orthorhombic S2 Te1 Zn3 (Imm2) by HISS -> computed E_g^dir 2.617 eV
rhombohedral Li1 N1 O3 (R-3c) by PBEsol+U -> computed E_g^dir 3.474 eV
wurtsalt ZnZrN2 (P3m1), +1.5% biaxial strain in the (0001) plane by HSEsol -> computed E_g^dir 3.724 eV
rhombohedral Lu1 O1 P1 Zn1 (R-3m) by DFT (r2SCAN) -> computed E_g^dir 1.375 eV
InSbSSe2 (P3m1), +1.5% shear strain between [11-20] and [1-100] by rVV10 -> computed E_g^dir 0.456 eV
trigonal Se2 Sr3 Te1 (P-3m1) by GLLB-SC -> computed E_g^dir 4.199 eV
orthorhombic Ba1 Se3 (Cmcm) by MS2 -> computed E_g^dir 0.617 eV [lab value: Ba1 Se3 (P-421m): smallest direct gap 1.7 eV (powder, optical absorption edge)]
orthorhombic C2 Cu1 N3 (Cmcm) by B3LYP -> computed E_g^dir 4.448 eV
monoclinic Pb3 Se6 Sn2 (C2) by HSE03 -> computed E_g^dir 0.711 eV
zinc-blende ZnSe (F-43m), +1% uniaxial strain along [110] by MGGAC -> computed E_g^dir 2.666 eV [lab value: unstrained ZnSe (cubic, F-43m): band gap 2.8 eV]
orthorhombic F3 H1 Si1 (Cmc2₁), under 1.5 GPa pressure by DD-r²SCANH -> computed E_g^dir 13.94 eV
monoclinic Be4 C1 N8 Si3 (C2), -1.2% uniaxial strain parallel to [001] by hybrid DFT (HSE06) -> computed E_g^dir 4.934 eV
rhombohedral Br6 Na2 Pb1 Sr1 (R3) by DFT-PBEsol -> computed E_g^dir 3.885 eV
rhombohedral Be4 Hg1 S2 Te3 (R3m) by HISS -> computed E_g^dir 0.786 eV
cubic F6 Rb1 Ta1 (Fm-3m), +2% uniaxial strain parallel to [001] by HISS -> computed E_g^dir 9.871 eV
K2ZnSe2 (Ibam) by hybrid DFT (HSE06) -> computed E_g^dir 3.142 eV [lab value: band gap 3.4 eV (powder, diffuse reflectance)]
tetragonal H1 I2 K1 (I4/mcm) by r²SCAN+D3(BJ) -> computed E_g^dir 4.287 eV
In3Al2AsSb4 (R3m), at 4.5 GPa by M08-HX -> computed E_g^dir 2.997 eV
monoclinic C1 O2 (C2), under biaxial strain of -3% in the (001) plane, other dimensions fixed by hybrid DFT (HSE06) -> computed E_g^dir 10.33 eV
InSb-I, under 1 GPa pressure by hybrid DFT (HSE06) -> computed E_g^dir 0.443 eV [lab value: InSb (cubic, F-43m) at ambient pressure: band gap 0.18 eV (300 K)]
Ca4SrO5 (I4/m) by DFT (r2SCAN) -> computed E_g^dir 4.111 eV
hexagonal Be1 Li1 P1 (P6₃/mmc) by DD-RSH-CAM -> computed E_g^dir 2.664 eV
N (C2221) by HSE06+D3 -> computed E_g^dir 9.734 eV [lab value: N2 (Pa-3): optical gap 8.5 eV (film, 6 K, VUV absorption)]
tetragonal Al2 C1 O1 (P-4m2) by DFT (r2SCAN) -> computed E_g^dir 1.770 eV
MgSc2O4 (R3m), on the lattice of MgGa2O4 by hybrid DFT (HSE06) -> computed E_g^dir 6.000 eV
cubic F6 In1 Ta1 (Fm-3m) by WC -> computed E_g^dir 3.558 eV
monoclinic Lu4 S4 Se1 Te1 (C2/m) by r²SCAN+rVV10 -> computed E_g^dir 2.395 eV
orthorhombic Ge1 O3 Zn1 (Amm2), +2.4% [010] uniaxial strain, lateral dimensions fixed by hybrid DFT (HSE06) -> computed E_g^dir 3.301 eV
orthorhombic Ba1 O10 Si2 Sr5 (Fmm2), (001) in-plane biaxial strain of -1.2% by evGW@r²SCAN -> computed E_g^dir 6.151 eV
Zr2Pt2GaSb (I-42d), +2.4% uniaxial strain along [110] by DD-PBE0 -> computed E_g^dir 1.188 eV
Li2BaI4 (C2/m) by DFT-PBEsol (remark: doubtful: two programs disagree under PBEsol) -> computed E_g^dir 3.842 eV
trigonal Hf1 Se6 Ti1 Zr1 (P312), under 0.5 GPa pressure by r²SCAN+D3(BJ) -> computed E_g^dir 0.846 eV